Simulation summary

## Ge4SeS3 [R3m]
rev-vdW-DF2 results
mean atomic volume: 21.4 A^3/atom

## BaTl₂ [#194]
PBEsol results
mean atomic volume: 32.9 A^3/atom

## orthorhombic SSn [#62]
r²SCAN+rVV10 results
mean atomic volume: 24.6 A^3/atom
lab value: volume 24.19 Å³/atom (diffraction)

## AuNiSn₈ [#21]
r2SCAN results
mean atomic volume: 24.1 A^3/atom

## Al₂BaSi₂ [#62]
PBE results
mean atomic volume: 23.6 A^3/atom
lab value: volume 23.17 Å³/atom (90 K, diffraction)

## Nb
PBE results
mean atomic volume: 18.1 A^3/atom
lab value: volume 18.56 Å³/atom (diffraction)

## CoNiPt [#44]
PET-OMat-S (machine-learned potential) results
mean atomic volume: 12.6 A^3/atom

## AuIrSn₂Zr₂ [#160]
PET-MAD-S 1.6+D3(BJ) (machine-learned potential) results
mean atomic volume: 21.7 A^3/atom